HfVW2 (No. 216) was studied in SOGGA, where its atomic volume equals 15.9 Å^3/atom.
La2ScSn2 (No. 71) was studied in DFT (r2SCAN), where its atomic volume equals 30.8 Å^3/atom.
Within PET-OMAD-S (machine-learned potential), Ga5N2As2Sb (R3m) is found to have an atomic volume of 18.7 Å^3/atom.
MoAl5 (R-3c) was studied in DFT (r2SCAN), where its atomic volume equals 15.2 Å^3/atom. As measured, it has a volume of 15.47 Å³/atom (diffraction).
LaAu4 (No. 139) was studied in DFT (PBEsol), where its atomic volume equals 20.9 Å^3/atom.
Within SOGGA, CaAgYZn (No. 99) is found to have an atomic volume of 23.0 Å^3/atom.
Within DFT (r2SCAN), MgHf3P4 (No. 221) is found to have an atomic volume of 18.1 Å^3/atom.
Within hybrid DFT (HSE06), Al3B2N4Sb (No. 160) is found to have an atomic volume of 11.1 Å^3/atom.
Within r2SCAN-L, Sb2S5 (No. 15) is found to have an atomic volume of 24.9 Å^3/atom.
CdCN2 (No. 119) was studied in HISS, where its atomic volume equals 16.6 Å^3/atom. Measurements on CdCN2 (R-3m) find a volume of 13.10 Å³/atom (diffraction).
CrB-type YGe (Cmcm) (+0.8% biaxial strain in the (001) plane) was studied in DFT (LDA), where its atomic volume equals 21.6 Å^3/atom.
Within BEEF-vdW, CsCaP (No. 129) ((001) plane strained biaxially by -0.5%) is found to have an atomic volume of 35.7 Å^3/atom.
V2Pd (No. 12) was studied in hybrid DFT (HSE06), where its atomic volume equals 13.6 Å^3/atom.
ZnPbHgSnS4 (Pmm2) was studied in DFT (PBEsol), where its atomic volume equals 21.8 Å^3/atom.
Si4GeSn3 (Pmm2) (at 1 GPa) was studied in GFN1-xTB (tight binding), where its atomic volume equals 25.3 Å^3/atom.
InVO4 (No. 88) was studied in PET-MAD-S 1.6 (machine-learned potential), where its atomic volume equals 11.0 Å^3/atom. As measured, InVO4 (Cmcm) has a volume of 13.53 Å³/atom (diffraction).